First-principles data

rhombohedral Ni₃C (biaxial ε∥ = +2%, (101̄0) plane) was studied in rev-vdW-DF2, where its DOS within ~0.2 eV of EF equals 0.660 states/eV per atom, its ΔE vs. the undeformed cell equals 5.715 meV/atom and its average in-plane normal stress (+ tensile, − compressive) equals 4.797 GPa.
Within r²SCAN, Li2Sr2PBi (space group P-6m2) is found to have an effective mass of electrons of 0.41 m_0.
Within PET-MAD-S 1.6 (machine-learned potential), Cu2InGaTe4 (space group I-42m) is found to have a lowest optical phonon frequency at Γ (imaginary shown as negative) of 53.11 cm-1.
Hg3Zn2S5 (space group R3m) was studied in HSE, where its calculated band-gap energy equals 1.01 eV.
MgZn₂Se₃ (space group Cmc2₁) was studied in GGA-PBEsol, where its heat of formation equals -0.84 eV atom⁻¹.
Within rVV10, SnGeSe4 (space group C2/m) (-1.5% biaxial strain in the (100) plane) is found to have a ΔE vs. the undeformed cell of 3.068 meV/atom and an average in-plane normal stress (+ tensile, − compressive) of -1.259 GPa.
alpha-PbO (under uniaxial strain of +1.6% in the [100] direction, other dimensions fixed) was studied in rVV10, where its ΔE vs. the undeformed cell equals 1.074 meV/atom and its σ_uniaxial (tensile > 0) equals 1.021 GPa.
Within r2SCAN+D3(BJ)-ATM, SrZrAs2O8 (space group C2/m) (remark: doubtful) is found to have a hole effective mass (harmonic mean over directions) of 4.519 m_0.
Within SCAN, W₄V₂CN₅ (space group P3m1) (remark: doubtful: it includes the strain energy of another functional's geometry) is found to have a heat of formation of -0.40 eV atom⁻¹.
TaSi (space group Cmcm) was studied in optB88-vdW, where its heat of formation equals -0.29 eV atom⁻¹.
In experiments on TaAl3 (I4/mmm), the formation enthalpy is -26.1 kcal/mol (298 K). Within PET-MAD-S 1.6 (machine-learned potential), D022 TaAl₃ (space group I4/mmm) is found to have a heat of formation of -0.38 eV atom⁻¹.
TiGeO4 (space group P2/c) was studied in GGA-PBEsol (remark: without LO-TO splitting), where its top zone-centre optical mode equals 781 cm-1.
YHBrI (space group P63mc) (+2% uniaxial strain along [0001], other dimensions held) was studied in HSE06+D3, where its calculated band-gap energy equals 4.10 eV.
In experiments on Cu2Se (fluorite, Fm-3m), the band gap is 1.2 eV (300 K, direct, uncertain). Within vdW-DF3-opt1, Cu₂Se (space group P4₃2₁2) is found to have a calculated band-gap energy of 0.25 eV.
Experimentally, CuCrO2 (R-3m) has an ordered moment of 2.8 μB (for Cr, give or take 0.2, the largest moment of an elliptical helix, at 5 K, by neutron diffraction, on a single crystal). CuCrO₂ (space group Cmcm) (uniaxial [100] strain of -3%) was studied in optB86b-vdW+U+SOC, where its maximum site-projected spin moment equals 2.835 μ_B and its maximum absolute local orbital moment equals 0.032 μ_B.
Within r²SCAN, SrB₂PtO₆ (space group R3̄) is found to have a calculated band-gap energy of 2.71 eV.
Within revTPSS, L12 TiAl3 (space group Pm-3m) (+1% uniaxial strain along [110]) is found to have a DOS within ~0.2 eV of EF of 0.584 states/eV per atom, a mean magnitude of the group velocity on the Fermi surface of 5.195 10⁵ m/s, a ΔE vs. the undeformed cell of 0.747 meV/atom and a σ_uniaxial (tensile > 0) of 1.924 GPa.
Within GGA-PBEsol, NaRhSe₂ (space group R3̄m) is found to have a C13 of 36.68 GPa, a C33 of 61.60 GPa, a C44 of 22.31 GPa, a νH of 0.292, a longitudinal wave speed cL in a polycrystal of 4.025 km/s and an isotropic aggregate VS of 2.181 km/s.
Within AM05, RbF2 (space group I4/mmm) is found to have a lowest optical phonon frequency at Γ (imaginary shown as negative) of 82.44 cm-1.
Within rVV10, Se2I (space group C2/m) (remark: doubtful: the gap is so narrow that the bands may be crossed or inverted) is found to have a calculated band-gap energy of 0.04 eV.
Within PET-MAD-S 1.6 (machine-learned potential), Ba3Zn2P4 (space group C2/m) is found to have a modulus of rigidity (Hill average) of 29.72 GPa, a Hill-averaged Young's modulus of 74.01 GPa, a νH of 0.245, a longitudinal wave speed cL in a polycrystal of 4.286 km/s, an isotropic aggregate VS of 2.491 km/s and a ΘD (elastic) of 278.9 K.
Within LDA, Al₅B₂P₂Sb₅ (space group R3m) is found to have a calculated band-gap energy of 0.00 eV.
Within r²SCAN, TiPtCuIn (space group F4̄3m) (at the lattice parameters of TiNiCuIn) is found to have a lowest optical phonon frequency at Γ (imaginary shown as negative) of 128.9 cm-1.
Cr₂InB₂ (space group Cmmm) (uniaxial [010] strain of +4.5%) was studied in v2-sregTM, where its DOS within ~0.2 eV of EF equals 0.732 states/eV per atom.